DFT results

TiNiGe (Pnma); a learned potential, at 300 K with vibrations, on a structure that the potential relaxed and DFT didn't; vibrationally corrected equilibrium volume at room temperature (machine learning interatomic potential): 13.85 Å3/atom
half-Heusler MgNiBi; r²SCAN+rVV10; V/N: 20 Å3/atom
BCl3 (P63/m); r2SCAN; V/N: 28 Å3/atom [measured: volume 26.21 Å³/atom (diffraction)]
LiIr2O6 (R3); r2SCAN; magnetization M: 0.0 Bohr magnetons per atom
LiBaP (P63/mmc); r²SCAN+rVV10 (remark: without LO-TO splitting); highest optical phonon frequency at Γ: 356 cm-1
LiMnAs (R-3m), transition: Néel; r²SCAN fit to orders, mean field; T_N^MF (total-energy mapping): 815 K
L10 TiGa (P4/mmm); PBEsol; calculated band-gap energy: 0.0 eV
orthorhombic Li4SnS4; GW (G0W0@r²SCAN); calculated band-gap energy: 4.3 eV [measured: band gap 3.54 eV (orthorhombic)]
YTe (P63/mmc); phonons alone in PBEsol, at 300 K; electron mean free path λ (300 K): 4.5 nm
SrMg5P4 (P-3m1); r²SCAN+rVV10; magnetization M: 0.0 Bohr magnetons per atom
GaSbH2Cl2 (Imm2); HSE06; calculated smallest valence-to-conduction band separation at the same k-point: 3.10 eV
Ti2Ru3As2 (R3m), temperature: 300; Boltzmann equation in PET-MAD (on a structure that the potential relaxed and DFT didn't); MLIP-BTE ⟨κ_lat⟩ at room temperature: 9.60 W m-1 K-1; maximum directional lattice thermal conductivity κ_lat at room temperature (BTE with MLIP force constants): 10.40 W m-1 K-1; lattice contribution to the thermal conductivity at room temperature, minimized over direction (Boltzmann equation, ML interatomic potential): 8.00 W m-1 K-1; κ_L anisotropy (max/min) at room temperature from the phonon BTE with an ML potential: 1.30; mean lattice contribution to the thermal conductivity at room temperature with all elements monoisotopic (Boltzmann equation, machine-learnt potential): 10.10 W m-1 K-1; MLIP-BTE average phonon linewidth normalized by frequency at room temperature: 0.6 %